Calculated properties

With DFT (r2SCAN), we obtain for ThCr2Si2-type LaIr$_2$Si$_2$ a volume per atom of 17.7 Å^3/atom. Experiment gives LaIr2Si2 (I4/mmm) a volume of 17.18 Å³/atom (diffraction).